Computed values

orthorhombic hafnium platinum silicide (Hf4PtSi5) [Pmmm], spin polarisation off | r2SCAN | volume per atom 16.2 Å^3/atom
ZnV2O6 [Pbcn] | r2SCAN+rVV10 | volume per atom 9.9 Å^3/atom [experiment: ZnV2O6 (C2): volume 11.07 Å³/atom (diffraction)]